Simulation summary

DFT-PBEsol predicts that AlP in F-43m (on the lattice of AlAs) has a computed lowest direct bandgap of 2.253 eV. In experiments on unstrained AlP (cubic, F-43m), the smallest direct gap is 3.6 eV (4.2 K, at Γ point). WC gives AgAu2Sb in P4/mmm (remark: doubtful) an average band velocity magnitude at E_F of 7.281 10⁵ m/s. DFT-PBEsol predicts that CuFeGe in Cmcm (keeping the FeCuSi lattice) has an electronic density of states near the Fermi level (within about 0.4 eV) of 0.554 states/eV per atom and a max. atomic spin moment m_s of 1.626 μB. HLE17 gives Al2CoMn in P4/mmm a computed band-gap energy of 0.00 eV. PET-OMAD-S (machine-learned potential) predicts that Hf5C3P2 in R-3m has a lowest optical phonon frequency at Γ (imaginary shown as negative) of 74.20 cm⁻¹. MACE-MPA-0 (machine-learned potential) predicts that VTiGe in I4/mmm (+2.25% [100]/[001] shear strain) has a strain energy of 1.864 meV per atom and a shear stress component of 1.741 GPa. hybrid DFT (HSE06) predicts that CaP2GeO6 in R-3 (keeping the CaB2GeO6 lattice) (remark: doubtful: the cells may be in different spin or electronic states, so their differences needn't come from the stated change) has a computed band-gap energy of 4.95 eV. DFT-PBEsol predicts that TaTiYO6 in P-31c (remark: without LO-TO splitting) has a maximum zone-center phonon frequency (no LO-TO splitting) of 748 cm⁻¹. DFT (r2SCAN) predicts that Zn3Mg2SSe4 in R3m (under biaxial strain of +3% in the (10-10) plane) has a computed band-gap energy of 1.85 eV. HSE06+D3 predicts that PtHf3Se8 in P1 has a computed band-gap energy of 1.08 eV. PET-OMat-S (machine-learned potential) gives Nb2PtLi3 in Pmm2 (remark: doubtful: it relaxed to a cell whose proportions differ from the given one's by over 8%) a formation energy from the elements of 0.13 eV/atom. hybrid DFT (HSE06) gives Sn4Si3Ge in P3m1 (under biaxial strain of +0.75% in the (0001) plane) a lattice strain Δd/d_0 of the (0001) planes of -0.254 %. TM predicts that GeWF6 in R-3 has an electronic density of states near the Fermi level (within about 0.2 eV) of 1.748 states/eV per atom. DFT-PBEsol predicts that TaFePb2O6 in P4/mmm (under biaxial strain of -1.2% in the (110) plane) (remark: not the ground state) has a computed band-gap energy of 0.00 eV. DFT-PBEsol gives AgTa in Pm-3m a R at 589 nm of 54.80 %, a n(589 nm) of 2.388, an optical extinction coefficient at a wavelength of 589 nm of 3.107, a n(193 nm) of 2.150 and an optical extinction coefficient at a wavelength of 193 nm of 2.477. DFT (r2SCAN) predicts that Pt4Hf3Ge4 in Immm has a volume of 16.9 A^3/atom. WC gives Zn2AgLa in Fm-3m an electronic density of states near the Fermi level (within about 0.2 eV) of 0.441 states/eV per atom and an average band velocity magnitude at E_F of 4.681 10⁵ m/s. r2SCAN+D3(BJ) predicts that CCl2OS in P21/c has a bulk elastic modulus of 9 GPa. DFT-PBEsol predicts that Sn2Ni3Cu2 in Cm has an electronic density of states near the Fermi level (within about 0.2 eV) of 0.637 states/eV per atom. DFT (r2SCAN) predicts that Ga4Co8NbTa3 in Pm-3m (ferromagnetic (110) sheets with alternating magnetization) has a total magnetic moment per atom of 0.00 μB per atom. DFT (LDA) predicts that In2PtGeO6 in R3 (ε_[0001] = +1.2%, uniaxial) has a volume of 11.6 A^3/atom. M06-SX gives 3R-InAgO2 (under biaxial strain of -3% in the (11-20) plane) a computed lowest direct bandgap of 3.220 eV. As measured, unstrained InAgO2 (3-layer polytype, R-3m) has a smallest direct gap of 3.0 eV (powder, diffuse reflectance). rev-vdW-DF2 gives As2S2Se in R3m a computed lowest direct bandgap of 0.595 eV. DFT-PBEsol gives Y3La5Sb8 in R-3m a formation energy from the elements of -1.22 eV/atom. DFT-PBEsol predicts that LiLu2FeO6 in R-3 (spins 120° spiral) has a total magnetic moment per atom of 0.00 μB per atom. DFT-PBEsol gives Cu3NiCo4 in R-3m (at p = 7.5 GPa) a relative volume variation of -3.352 %. rev-vdW-DF2 predicts that TiSe2 in R-3m (under biaxial strain of +0.8% in the (0001) plane) (remark: doubtful: the average over energy may be far from the value at the Fermi level itself, and can even change the other way) has an electronic density of states near the Fermi level (within about 0.2 eV) of 0.301 states/eV per atom. DFT-PBEsol predicts that SnHf2O in Fdd2 (at p = 8 GPa) has an electronic density of states near the Fermi level (within about 0.2 eV) of 0.269 states/eV per atom. PET-OMat-S (machine-learned potential) gives TiCsSe2 in C2/c a volume of 37.5 A^3/atom. DFT (r2SCAN) predicts that Sn4Ti5Hf in P4/m (under biaxial strain of +0.75% in the (001) plane) has an a-axis length of 7.453 Å, a c-axis lattice parameter of 3.584 Å, a ρ_calc of 7.444 g cm⁻³, a mean nearest-neighbour distance of 2.781 Å, a minimum first-shell distance around Sn of 2.754 Å and a distance from Sn to its farthest first-shell neighbor of 2.937 Å. DFT-PBEsol gives Mn4P3 in C2/m (at p = 3 GPa) (remark: doubtful: the cells may be in different spin or electronic states, so their differences needn't come from the stated change) a total magnetic moment per atom of 0.43 μB per atom. rev-vdW-DF2 predicts that TaMoS2Se2 in R3m has a formation energy from the elements of -0.92 eV/atom.